First-principles data

Within DFT (r2SCAN), TiNb4 (#12) is found to have a volume of 17.8 Å³ per atom.

FeB (iron monoboride) (#187) (-0.75% uniaxial strain parallel to [1-100]) was studied in DFT (r2SCAN), where its volume equals 8.0 Å³ per atom. Measurements on unstrained FeB (Pnma) find a volume of 8.23 Å³/atom (300 K, diffraction).

PtPd6Ag (P4/mmm) was studied in PET-OMat-S (machine-learned potential), where its volume equals 15.6 Å³ per atom.

Within DFT (r2SCAN), YRuH6 (#12) is found to have a mean distance from the Ru site to its 6 nearest neighbours of 1.670 Å.